Computed values

Crystal & Space group & System & Functional & Mean atomic volume [Å³ per atom] & experiment \\
\hline
TlSb$_3$(N$_3$)$_{12}$ & P1, #1 & - & r2SCAN+rVV10 & 13.6 & - \\
Li5InAs2Te & I-4m2 & - & r2SCANh & 20.5 & - \\
NaTa7Sn2C6 & P-6m2 & - & r²SCAN & 13.8 & - \\
SnF4 & I4/mmm & - & r2SCAN+rVV10 & 12.7 & volume 13.01 Å³/atom (diffraction) \\
Ge2SiSe4Br4 & P2221 & - & r2SCAN+rVV10 & 31.9 & - \\
Ni$_5$Pt$_2$Ge & Immm, #71 & - & r²SCAN & 12.3 & - \\
HfCu2Si2 & P4/nmm & - & r²SCAN & 14.3 & - \\
Rh2Si3Te3 & Pc & - & r2SCAN+rVV10 & 21.1 & - \\
Hf$_{29}$RuN$_{40}$ & C2/m, #12 & - & r²SCAN & 13.0 & - \\
Ti$_6$TaPd$_9$ & P2/m, #10 & spin polarisation off & r²SCAN & 15.6 & - \\
(CH$_4$)(S$_8$) & P2, #3 & - & r2SCAN+rVV10 & 20.2 & - \\
CoPt$_7$ & Fm$\bar{3}$m, #225 & - & r²SCAN & 14.9 & - \\